DFT results

Ga (Cmce); PET-OMat-S (machine-learned potential) (remark: without LO-TO splitting); highest Γ-point phonon frequency: 221 1/cm; vs observed: highest zone-centre phonon 246 cm⁻¹ (Raman scattering)